Simulation summary

rock-salt lanthanum monotelluride by HSE06+D3 → average volume per atom 31.8 A^3/atom; vs measured: volume 33.32 Å³/atom (diffraction)
iodine monochloride [P2₁/c] by PBE+D3 → average volume per atom 34.2 A^3/atom; vs measured: volume 35.72 Å³/atom (diffraction)
orthorhombic CaCl2 [Pnnm] by AM05 → average volume per atom 28.4 A^3/atom; vs measured: volume 28.09 Å³/atom (diffraction)
LaTi₂Al₂₀ [Fd3̄m] by rVV10 → average volume per atom 17.4 A^3/atom; vs measured: volume 17.52 Å³/atom (298 K, diffraction)
CuFeS2 [I-42d] by DFT-r2SCAN → average volume per atom 18.0 A^3/atom; vs measured: volume 18.22 Å³/atom (diffraction)
monoclinic HfO2 [P21/c] by BLYP → average volume per atom 12.2 A^3/atom; vs measured: volume 11.53 Å³/atom (diffraction)
Co₂FeSi [Fm3̄m] by optB88-vdW → average volume per atom 11.1 A^3/atom
A15 Mo3Al [Pm-3n] by OFR2 → average volume per atom 15.0 A^3/atom
Ca₁₀Ge₁₆B₆O₅₁ [Pba2] by r²SCANh → average volume per atom 11.3 A^3/atom
HoPt₂ [Fd3̄m] by r²SCAN+D4 → average volume per atom 18.2 A^3/atom; vs measured: volume 18.19 Å³/atom (diffraction)
monoclinic tungsten(VI) oxide [P2₁/c] by optB86b-vdW → average volume per atom 13.1 A^3/atom; vs measured: volume 13.24 Å³/atom (diffraction)
D024 HfPd3 [P63/mmc] by r²SCAN+D3 → average volume per atom 15.5 A^3/atom; vs measured: volume 15.57 Å³/atom (diffraction)
niobium tin carbide MAX phase by PBE0 → average volume per atom 15.6 A^3/atom
3R-silver indium oxide by optB88-vdW → average volume per atom 15.1 A^3/atom; vs measured: volume 14.63 Å³/atom (diffraction)
C15 LaRh₂ [Fd3̄m] by PBE0 → average volume per atom 18.4 A^3/atom; vs measured: volume 18.49 Å³/atom (diffraction)
TiNiSb [F-43m] by DFT-r2SCAN → average volume per atom 17.3 A^3/atom; vs measured: volume 16.92 Å³/atom (diffraction)
rock-salt SrTe [Fm-3m] by RPBE → average volume per atom 39.6 A^3/atom
orthorhombic perovskite strontium plumbate by SCAN → average volume per atom 14.7 A^3/atom; vs measured: volume 14.54 Å³/atom (diffraction)
Heusler Mn₂VGa by r²SCANh → average volume per atom 14.6 A^3/atom; vs measured: volume 14.15 Å³/atom (diffraction)
CaZn₂N₂ [P3̄m1] by vdW-DF2 → average volume per atom 13.4 A^3/atom
BaSnS₂ [P2₁/c] by rev-vdW-DF2 → average volume per atom 28.9 A^3/atom; vs measured: volume 28.57 Å³/atom (diffraction)
α-yttrium trialuminide by r²SCANh → average volume per atom 19.6 A^3/atom
sodium telluride [Fm3̄m] by DFT-PBEsol → average volume per atom 31.7 A^3/atom; vs measured: volume 32.60 Å³/atom (diffraction)
cubic lanthana by DFT-HSE06 → average volume per atom 18.3 A^3/atom; vs measured: volume 18.62 Å³/atom (diffraction)
ErBiW₂O₉ [Pnma] by vdW-DF3-opt2 → average volume per atom 13.6 A^3/atom; vs measured: volume 13.79 Å³/atom (293 K, diffraction)
calcium hexaboride [Pm3̄m] by PBE+D3 → average volume per atom 10.0 A^3/atom; vs measured: volume 10.21 Å³/atom (diffraction)
delta-aluminium oxyhydroxide [Pmn2₁] by PBE0 → average volume per atom 7.0 A^3/atom; vs measured: volume 7.05 Å³/atom (diffraction)
Ba2V4Te3O18 [C2/c] by BEEF-vdW (remark: it relaxed far from the starting structure) → average volume per atom 16.6 A^3/atom; vs measured: volume 15.09 Å³/atom (293 K, diffraction)
K₂EuGeSe₅ [P2₁/c] by PBE+D3 → average volume per atom 28.1 A^3/atom; vs measured: volume 29.22 Å³/atom (167 K, diffraction)
TlAgTe₂ [I4̄m2] by DFT-PBE → average volume per atom 30.2 A^3/atom; vs measured: volume 29.23 Å³/atom (diffraction)
bcc vanadium by RPBE → average volume per atom 13.8 A^3/atom; vs measured: volume 13.78 Å³/atom (diffraction)
hcp erbium by BLYP → average volume per atom 31.7 A^3/atom; vs measured: volume 30.50 Å³/atom (43 K, diffraction)